1. monoclinic SnGe₃HfSiN₈ [#6]: DFT (PBE) lattice constant a 8.174 Å, lattice constant b 3.194 Å, lattice constant c 8.414 Å, density 5.654 g/cm³, mean distance to the nearest neighbour 1.863 Å, β of the conventional cell 118.8 °
2. orthorhombic AgFeVO₄ [#74]: PBE+U lattice constant a 5.991 Å, lattice constant b 6.592 Å, lattice constant c 8.783 Å
3. CdZnS2 [P3m1]: DFT (PBE) lattice constant a 4.008 Å, lattice constant c 6.631 Å, density 4.355 g/cm³, mean distance to the nearest neighbour 2.412 Å
4. GeSSe [P-3m1], -0.75% biaxial strain in the (0001) plane: PBE+D3(BJ) lattice constant a 3.471 Å, lattice constant c 11.80 Å, density 4.955 g/cm³, mean distance to the nearest neighbour 2.485 Å, shortest distance from Se to its first shell of neighbours 2.534 Å, longest distance from Se to its first shell of neighbours 2.534 Å; vs observed: unstrained GeSSe (β): density = 3.6 g/cm³ (phase obtained by shock compression)
5. tetragonal WO₃ [#129], biaxial ε∥ = -0.75%, (001) plane: DFT (PBEsol) lattice constant a 5.297 Å, lattice constant c 3.941 Å, density 6.962 g/cm³, mean distance to the nearest neighbour 1.828 Å, shortest distance from O to its first shell of neighbours 1.765 Å, longest distance from O to its first shell of neighbours 1.891 Å; vs observed: unstrained WO3 (P21/c): density = 7.16 g/cm³ (crystalline, approximate); unstrained WO3 (P4/nmm): a = 5.303, c = 3.935 Å (diffraction)
6. rock-salt LaS: DFT (PBE) lattice constant a 5.882 Å, density 5.579 g/cm³, mean distance to the nearest neighbour 2.941 Å; vs observed: a = 5.854 Å (cubic), density = 5.61 g/cm³ (cubic, 298 K)
7. B2 NiZn: DFT (PBE) lattice constant a 2.891 Å, density 8.528 g/cm³, mean distance to the nearest neighbour 2.504 Å; vs observed: a = 2.908 Å (β, B2)
8. rhombohedral MgGeN₂ [#160], biaxial ε∥ = +0.75%, (0001) plane: DFT (PBEsol) lattice constant a 3.224 Å, lattice constant c 16.15 Å, density 4.281 g/cm³, mean distance to the nearest neighbour 1.882 Å, shortest distance from Mg to its first shell of neighbours 2.000 Å, longest distance from Mg to its first shell of neighbours 2.143 Å; vs observed: unstrained MgGeN2 (Pna21): density = 4.41 g/cm³ (X-ray density, X-ray powder diffraction)
9. rhombohedral Ru₂Cu₃ [#166]: DFT (PBEsol) lattice constant a 2.626 Å, lattice constant c 31.29 Å, density 10.47 g/cm³, mean distance to the nearest neighbour 2.534 Å, shortest distance from Ru to its first shell of neighbours 2.569 Å, longest distance from Ru to its first shell of neighbours 2.652 Å
10. orthorhombic Nb₃WO₈ [#65], biaxial ε∥ = -0.75%, (100) plane: r2SCAN meta-GGA lattice constant a 7.008 Å, lattice constant b 6.973 Å, lattice constant c 5.649 Å, density 7.105 g/cm³, mean distance to the nearest neighbour 1.985 Å, shortest distance from O to its first shell of neighbours 1.928 Å
11. orthorhombic BaPbZr₂O₆ [#25]: DFT (PBE) lattice constant a 4.217 Å, lattice constant b 8.425 Å, lattice constant c 4.256 Å, density 6.841 g/cm³, mean distance to the nearest neighbour 2.202 Å
12. Mo3Mn2Al6 [P-1]: DFT (PBE) lattice constant a 3.794 Å, lattice constant b 4.860 Å, lattice constant c 9.974 Å